Calculated properties

r2SCAN+D4 run on orthorhombic ordered ScOI₀.₅Cl₀.₅ (No. 25) finished: volume = 20.9 A^3/atom
r2SCAN+rVV10 run on tetragonal Na₃Cl (No. 123) finished: volume = 29.0 A^3/atom
r²SCAN run on orthorhombic IrPS (No. 31) finished: volume = 15.7 A^3/atom
r²SCAN run on hexagonal BaH₅B (No. 186) finished: volume = 10.8 A^3/atom
r²SCAN run on KIn(SO4)2 (R-3) finished: volume = 13.7 A^3/atom
r²SCAN run on trigonal trimagnesium diarsenide finished: volume = 21.2 A^3/atom; vs expt.: Mg3As2 (Pn-3m): volume 22.70 Å³/atom (diffraction)
r²SCAN run on orthorhombic TiPb₂O₄ (No. 44) finished: volume = 15.5 A^3/atom
r²SCAN run on cubic Sn₃Ba (No. 221) finished: volume = 30.6 A^3/atom; vs expt.: Sn3Ba (P63/mmc): volume 30.93 Å³/atom (120 K, diffraction)